diamond-cubic Ge (space group Fd-3m) by OFR2 => lattice constant a 5.646 Å [experiment: a = 5.658 Å (cubic)]
Ca₅(BO₃)₃F (space group Cm, #8) by HSE06+D3 => computed least direct gap 6.15 eV
cubic Laves phase GdIr₂, on the r2SCAN structure by RPA => energy of formation -0.77 eV per atom [experiment: formation enthalpy -210 kJ/mol (powder, direct synthesis calorimetry)]
RbSn₂Br₅ (space group I4/mcm, #140), on the r2SCAN+rVV10 structure by HSE06 with spin-orbit coupling => computed least direct gap 3.15 eV [experiment: band gap 3.08 eV (powder, diffuse reflectance)]
anglesite (PbSO₄) by LAK => lattice constant a 8.536 Å, lattice constant b 5.454 Å, lattice constant c 7.019 Å [experiment: a = 8.48 Å (synchrotron powder XRD, on the paper's own axes)]
HgIn2Se4 (space group I-4) by PBE => energy of formation -0.46 eV per atom
Co2MnSn (space group Fm-3m) by PBEsol => energy of formation -0.08 eV per atom [experiment: formation enthalpy -62.41 kJ/mol (powder, 298 K, high-temperature direct synthesis calorimetry)]
wulfenite (PbMoO₄) by r2SCANh => energy of formation -1.94 eV per atom [experiment: formation enthalpy -1051.9 kJ/mol (wulfenite, 298.15 K)]
NbCo₃ (space group P6₃mc, #186) by LAK => net moment 1.50 μB per atom [experiment: NbCo3 (C15, Fd-3m): saturation moment per atom 0.128 μB]
BeSO₄ (space group I-4, #82) by r2SCAN+rVV10 => lattice constant a 4.422 Å, lattice constant c 6.913 Å [experiment: a = 4.49, c = 6.9 Å (diffraction)]
Tl3PS4 (space group Pnma) by PBE => volume 29.5 Å³ per atom [experiment: volume 26.53 Å³/atom (diffraction)]
CdI2-type PdTe₂ by PBEsol => lattice constant a 4.043 Å, lattice constant c 5.058 Å [experiment: a = 4.037, c = 5.126 Å (Cd(OH)2 type, 293 K, X-ray powder diffraction)]
wurtzite CdS (space group P6₃mc, #186), on the r2SCAN+rVV10 structure by evGW0 => computed least direct gap 2.63 eV [experiment: band gap 2.4 eV (greenockite)]
perovskite KCoF₃ (space group Pm-3m, #221) by HSE06+D3 => volume 13.3 Å³ per atom [experiment: volume 13.49 Å³/atom (diffraction)]
half-Heusler ErPdBi by BLYP => elastic constant C33 106 GPa, elastic constant C44 33.7 GPa, elastic constant C66 33.7 GPa
copper metaborate CuB₂O₄ by r2SCANh => lattice constant a 11.457 Å, lattice constant c 5.612 Å [experiment: a = 11.506, c = 5.644 Å (diffraction)]